Simulation summary

Formula, Symmetry, Case, Functional, Remark, Energy of formation [eV per atom], measured
monoclinic ordered Mg0.25Cd0.75S, P2_1/m, -, PBEsol, -, -0.76, -
trigonal Sc2Ge2Se5, P-3m1, -, rev-vdW-DF2, -, -1.03, -
rhombohedral Nb2WMo2, R-3m, -, LDA, doubtful: it includes the strain energy of another functional's geometry, -0.09, -
monoclinic Pt4NiPd3Si8, Pm, -, RPBE, -, -0.54, -
ScAlO3, R3c, -, PBE, -, -3.21, -
orthorhombic LiGaVS4, Imma, -, PBEsol, -, -0.85, -
zincblende CdS, F-43m, -, vdW-DF-cx, doubtful: it includes the strain energy of another functional's geometry, -0.67, "formation enthalpy -147.6 kJ/mol (powder, 298 K, oxide melt drop solution calorimetry)"
Cs4Ba3Na5, Amm2, -, LDA, -, 0.09, -
monoclinic ordered Bi2Sb2Te1.5Se1.5, Cm, -, PET-OMAD-S+D3(BJ) (machine-learned potential), -, -0.17, -
rhombohedral ordered Sn0.8Ge0.2Se0.2Te0.8, R3m, -, WC, doubtful: it includes the strain energy of another functional's geometry, -0.29, -
rhombohedral AuAg6, R-3, -, PBEsol, -, -0.03, -
triclinic ordered Si0.5Ge0.5O2, P1, -, rVV10, doubtful: it includes the strain energy of another functional's geometry, -2.15, -
TaTe4, P4/mcc, -, AM05, doubtful: it includes the strain energy of another functional's geometry, -0.27, -
rhombohedral Ta2C, R-3m, -, r²SCAN+SOC, doubtful: it includes the strain energy of another functional's geometry, -0.58, Ta2C (cph metal sublattice): formation enthalpy -210 kJ/mol (298 K)
AuAlGa, F-43m, -, PBEsol, -, -0.35, -
orthorhombic LaTiSi2, Pmn2_1, -, PET-OMat-S (machine-learned potential), -, -0.61, -
Mg2CdZn3O6, Cm, -, PBE+D3, doubtful: it includes the strain energy of another functional's geometry, -1.77, -
La7Sc, P-6m2, -, PET-OMat-S (machine-learned potential), -, 0.05, -
orthorhombic GeS, Pnma, "nanosheet, thickness 1 layer", PBEsol, doubtful: it includes the strain energy of another functional's geometry, -0.23, -
orthorhombic AlInGaPSb2, C222_1, -, vdW-DF-cx, -, -0.15, -
tetragonal Hf2TiNbO8, I-4m2, -, PBE, -, -2.96, -
Al2In2P2AsSb, Pmm2, -, PW91, doubtful: it includes the strain energy of another functional's geometry, -0.32, -
rhombohedral PbSi7, R3m, -, r²SCAN+SOC, doubtful: it includes the strain energy of another functional's geometry, 0.18, -
trigonal ordered Hf0.25Zr0.25Ti0.5W2, P3m1, -, PET-MAD-S 1.6 (machine-learned potential), -, -0.04, -
monoclinic IrPtSi2, P2_1/m, -, PBE, -, -0.73, -
orthorhombic Na3PN2O6, Imm2, -, SevenNet-l3i5 (machine-learned potential), -, -1.17, -
hexagonal YNb6Sn6, P6/mmm, -, PBE, -, -0.32, -
tetragonal CoPtNi, P4/nmm, -, PBEsol, -, -0.04, -
cubic CdMn2S4, Fd-3m, -, PBE, not the ground state, -0.54, -
tetragonal ordered TiTa0.5Nb0.5Co6, I4/mmm, -, PBE, -, -0.23, -
trigonal ZrTe2, P-3m1, "nanosheet, thickness 1 layer", LDA, doubtful: it includes the strain energy of another functional's geometry, -0.80, -
layered LiCoO2, -, -, LAK, doubtful: it includes the strain energy of another functional's geometry, -1.85, "formation enthalpy -679.6 kJ/mol, or -1.761 eV/atom (powder, 300 K)"